First-principles data

Formula	Space group	System	Functional	Remark	Result	expt.
ordered In₀.₂₅Ga₀.₇₅Sb	R3m	-	LDA	-	cell volume per atom 29.3 Å³ per atom	-
TiSiO₄	Pmma	-	revPBE	doubtful	direction-averaged hole mass m_h (harmonic mean) 1.336 m0	-
Cs₂AgSbCl₆	P4/mmm	pressure: 6 GPa	PBE	-	unit cell dimension a 5.130 angstrom; lattice constant c 10.34 angstrom; D_calc 4.323 g/cc; average nearest-neighbor distance 2.734 angstrom	-
CdP₂O₆	C2/c	-	PBEsol	-	cell volume per atom 13.0 Å³ per atom	CdP2O6 (Pbca): volume 12.86 Å³/atom (diffraction)
KMn2Nb3O10	P4/mmm	-	r2SCAN	-	largest local magnetic moment (spin contribution) 4.620 Bohr magnetons	-
ordered Ba₀.₅Ca₀.₅ZrO₃	P4/mmm	-	rigid-ion Morse (force field)	without LO-TO splitting	maximum zone-center phonon frequency (no LO-TO splitting) 923 cm^-1	-
ordered GaP₀.₅As₀.₅	P3m1	+4.5% equibiaxial strain in (0001), other strain components zero	GLLB-SC	-	electron band mass 0.05 m0	-
h-BN	P6₃/mmc	uniaxial ε_[0001] = -2.4%, ε_⊥ = 0	rev-vdW-DF2	without LO-TO splitting	maximum zone-center phonon frequency (no LO-TO splitting) 1346 cm^-1	unstrained BN (hexagonal, AA' stacking, P63/mmc): highest zone-centre phonon 1366 cm⁻¹ (Raman spectroscopy)
BiS	Fm3̄m	-	MS2	-	theoretical band gap 0.00 eV	-
ZrTiO4	Cmmm	+1.5% shear strain between [100] and [010]	PBEsol	without LO-TO splitting	maximum zone-center phonon frequency (no LO-TO splitting) 784 cm^-1	unstrained ZrTiO4 (zirconium titanate, Zr/Ti disordered, Pbcn): highest zone-centre phonon 790 cm⁻¹ (powder, Raman spectroscopy)
GeBi₂Sb₂I₂	R3̄m	-2.4% (0001) biaxial strain	rev-vdW-DF2	doubtful: the gap is so narrow that the bands may be inverted	electron band mass 0.09 m0	-
BiGeSbTe₄	I4̄m2	-	SevenNet-0 (machine-learned potential)	-	cell volume per atom 33.7 Å³ per atom	-
ordered Hf₀.₇₅Zr₀.₂₅N	I4/mmm	-	PBE	-	theoretical band gap 0.00 eV	-
ordered Ga₀.₅Al₀.₅Sb₀.₂₅As₀.₇₅	Cm	+2.25% (010) biaxial strain	MACE-MPA-0 (machine-learned potential)	-	strain energy per atom 9.333 meV per atom; avg. in-plane stress (+ = tension) 2.599 GPa	-
GeSi7	R3m	+3% uniaxial strain along [0001], other dimensions held	PBEsol	-	theoretical band gap 0.35 eV	-
TaNbN2	P3m1	-	MACE-MPA-0 (machine-learned potential)	without LO-TO splitting	maximum zone-center phonon frequency (no LO-TO splitting) 481 cm^-1	-
ordered CsSn₀.₅Ge₀.₅I₃	P4/m	uniaxial [001] strain of -3%	PBE	-	mean transverse normal strain 0.830 %	-
ordered In₀.₂₅Ga₀.₇₅Se₀.₅S₀.₅	P3m1	pressure: 1.5 GPa	PET-OMat-S+D3(BJ) (machine-learned potential)	-	cell volume per atom 23.2 Å³ per atom	-
CaZrO₃	P3m1	-2% (0001) biaxial strain	GW (G₀W₀@PBE)	-	theoretical band gap 5.33 eV	-
KScZr₂O₆	Amm2	-	PBE	-	cell volume per atom 14.4 Å³ per atom	-
ordered RuGe₀.₅Si₀.₅	P2₁	uniaxial [100] strain of +4.5%	PBEsol	-	cell volume per atom 13.7 Å³ per atom	-
TlGaBi₂	P4/mmm	-	PET-OMAD-S (machine-learned potential)	-	E_form 0.05 eV atom⁻¹	-
NaCl-type SrO	-	pressure: 20 GPa	PBE+D3	doubtful	cell volume per atom 14.6 Å³ per atom	SrO (Fm-3m) at ambient pressure: volume 17.19 Å³/atom (298 K, diffraction)
Y5Pb3	P63/mcm	+2% biaxial strain in the (10-10) plane	optB86b-vdW	-	electronic density of states near the Fermi level (within about 0.4 eV) 0.695 states/eV per atom	-
TaNbV2O10	Pm	-	MACE-MPA-0 (machine-learned potential)	-	G_H 48.56 GPa; Young's modulus E in the Hill approximation 127.5 GPa; Poisson's ratio (Voigt–Reuss–Hill average) 0.313; polycrystalline longitudinal sound velocity 6.173 km/s; S-wave velocity of the polycrystalline material 3.224 km/s; θ_D^el 449.9 K	-
In₄Al₂P₃Sb₃	Cm	uniaxial [100] strain of +2.4%	PET-OMat-S (machine-learned potential)	-	strain energy per atom 3.161 meV per atom; stress along the uniaxial loading direction (positive for tension) 1.453 GPa	-
MoHfP₂	P3̄m1	uniaxial ε_[112̄0] = +3.6%, ε_⊥ = 0	LDA	-	electronic density of states near the Fermi level (within about 0.2 eV) 0.450 states/eV per atom	-
ordered AlP₀.₅As₀.₅	P3m1	uniaxial ε_[0001] = -2.4%, ε_⊥ = 0	HSE06@PBE	-	theoretical band gap 2.33 eV	-
Ba2PbHfO6	P4/mmm	-	MACE-MPA-0 (machine-learned potential)	without LO-TO splitting	maximum zone-center phonon frequency (no LO-TO splitting) 681 cm^-1	-
LuTaO₄	P4̄m2	-	r2SCAN	doubtful	electron band mass 0.73 m0	-
rock-salt HfN	Fm3̄m	-	RPBE+SOC	-	electronic density of states near the Fermi level (within about 0.2 eV) 0.317 states/eV per atom; mean Fermi velocity ⟨v_F⟩ 10.28 10⁵ m/s; G_H 145.7 GPa; Young's modulus E in the Hill approximation 366.3 GPa; second-order elastic constant C11 540.5 GPa; second-order elastic constant C12 106.8 GPa	shear modulus 141 GPa (isotropic average), Young's modulus 530 GPa (fcc), C11 679 GPa (rock salt), C12 119 GPa (rock salt)
ZnNi₃O₄	R3̄m	+2% (0001) biaxial strain	vdW-DF	-	net magnetization 0.00 Bohr magnetons per atom	-